DFT results

CoSi [C2/m] by r2SCAN meta-GGA (remark: without LO-TO splitting) → maximum zone-center phonon frequency (no LO-TO splitting) 436 cm⁻¹ [expt.: CoSi (B20 cubic, P213): highest zone-centre phonon = 423.4 cm⁻¹ (single crystal, 40 K, inelastic neutron scattering)]
Hf₂PtS₆ [P3̄m1], +2% uniaxial strain along [11-20], other dimensions held by HSE06+D3 (remark: without LO-TO splitting) → maximum zone-center phonon frequency (no LO-TO splitting) 349 cm⁻¹
HfCrAg [P4/nmm] by HSE06 hybrid DFT (remark: without LO-TO splitting) → maximum zone-center phonon frequency (no LO-TO splitting) 367 cm⁻¹
TaW₂Ti [C2/m] by SevenNet-l3i5 (machine-learned potential) (remark: without LO-TO splitting) → maximum zone-center phonon frequency (no LO-TO splitting) 236 cm⁻¹
ordered Sn₀.₂Ge₀.₄Si₀.₄ [Cm] by DFT (PBEsol) (remark: without LO-TO splitting) → maximum zone-center phonon frequency (no LO-TO splitting) 456 cm⁻¹
SrMgAgBi [F4̄3m] by DFT (PBEsol) (remark: without LO-TO splitting) → maximum zone-center phonon frequency (no LO-TO splitting) 142 cm⁻¹
LaBN₂ [R3̄m] by PET-MAD-S 1.6 (machine-learned potential) (remark: without LO-TO splitting) → maximum zone-center phonon frequency (no LO-TO splitting) 1660 cm⁻¹
Mn2C [I4/mcm] by HSE06 hybrid DFT (remark: doubtful: it relaxed to a cell whose proportions differ from the given one's by over 8%; without LO-TO splitting) → maximum zone-center phonon frequency (no LO-TO splitting) 502 cm⁻¹
3R-CuInO₂, +1.2% shear strain between [0001] and [1-100] by DFT (PBEsol) (remark: without LO-TO splitting) → maximum zone-center phonon frequency (no LO-TO splitting) 656 cm⁻¹ [expt.: unstrained CuInO2 (3-layer polytype, R-3m): highest zone-centre phonon = 678 cm⁻¹ (powder, Raman)]
Mg3CdO4 [Pmmm], +1.5% uniaxial strain along [100], other dimensions held by r2SCAN+D3(BJ) (remark: without LO-TO splitting) → maximum zone-center phonon frequency (no LO-TO splitting) 585 cm⁻¹
Cs4Pt2S2TeSe [Cm] by r2SCAN meta-GGA (remark: without LO-TO splitting) → maximum zone-center phonon frequency (no LO-TO splitting) 304 cm⁻¹
VSbO5 [C2/c] by HSE06 hybrid DFT (remark: without LO-TO splitting) → maximum zone-center phonon frequency (no LO-TO splitting) 989 cm⁻¹
delafossite ScCuO2 [R-3m], +1% biaxial strain in the (11-20) plane by rigid-ion Morse (force field) (remark: without LO-TO splitting) → maximum zone-center phonon frequency (no LO-TO splitting) 786 cm⁻¹
RbCsY₂Se₄ [P6̄m2] by DFT (PBEsol) (remark: without LO-TO splitting) → maximum zone-center phonon frequency (no LO-TO splitting) 225 cm⁻¹
SrSnSSe [Pmm2] by r2SCAN meta-GGA (remark: without LO-TO splitting) → maximum zone-center phonon frequency (no LO-TO splitting) 211 cm⁻¹
InGa₃As₃N [Pm] by PET-MAD-S 1.6 (machine-learned potential) (remark: without LO-TO splitting) → maximum zone-center phonon frequency (no LO-TO splitting) 541 cm⁻¹
Ba₂MnTeO₆ [Fm3̄m], +0.75% biaxial strain in the (001) plane by DFT (PBEsol) (remark: not the ground state; without LO-TO splitting) → maximum zone-center phonon frequency (no LO-TO splitting) 563 cm⁻¹
Sc₃Pd₂Cu [P4/mmm] by PET-OMat-S (machine-learned potential) (remark: without LO-TO splitting) → maximum zone-center phonon frequency (no LO-TO splitting) 231 cm⁻¹
VSb₂ [I4/mcm] by HSEsol (remark: without LO-TO splitting) → maximum zone-center phonon frequency (no LO-TO splitting) 274 cm⁻¹
δ-AuSn [P6₃/mmc] by HSE12s (remark: without LO-TO splitting) → maximum zone-center phonon frequency (no LO-TO splitting) 157 cm⁻¹
wurtsalt ZnZrN₂ by DFT (PBEsol) (remark: without LO-TO splitting) → maximum zone-center phonon frequency (no LO-TO splitting) 680 cm⁻¹
Ti₂GeN [R3̄m] by PET-OMAD-S (machine-learned potential) (remark: without LO-TO splitting) → maximum zone-center phonon frequency (no LO-TO splitting) 602 cm⁻¹
SrPbFeBiO₆ [F4̄3m] by DFT (PBEsol) (remark: not the ground state; without LO-TO splitting) → maximum zone-center phonon frequency (no LO-TO splitting) 609 cm⁻¹
Cd₃S₂Se [Immm], at 1.5 GPa by HSE06 hybrid DFT (remark: without LO-TO splitting) → maximum zone-center phonon frequency (no LO-TO splitting) 247 cm⁻¹